DFT results

Lu3Cu3Ga8 (Immm, #71)
functional: r2SCAN
magnetic moment: 0.0 Bohr magnetons per atom

Co3O2(BO3) (P2/m, #10)
functional: r²SCAN+U
maximum atomic magnetic moment μ_max: 2.58 μ_B
spontaneous magnetization: 0.42 T
lowest energy among non-FM spin configurations, referenced to FM: -14 meV per magnetic atom
lab value: Co3O2(BO3) (Pbam): ordered moment 3.8 μB (for Co, the largest of four cobalt sites, at a low temperature, by neutron diffraction)

KCuFe2S4 (I-4m2, #119)
functional: r2SCAN
enthalpy of formation: -0.8 eV atom⁻¹

Rb2MnCrO4 (Pc, #7)
functional: r2SCAN
enthalpy of formation: -2.0 eV atom⁻¹

Na5TlO3 (P3m1, #156)
functional: HSE06
computed band gap: 2.0 eV

Re2B (I4/mcm, #140)
functional: r2SCAN
B0: 402 GPa

PbSiO3 (Pnma)
functional: r2SCAN
computed smallest direct gap: 4.00 eV

K2YCuSb2 (P-4m2, #115)
functional: HSE06
computed band gap: 1.7 eV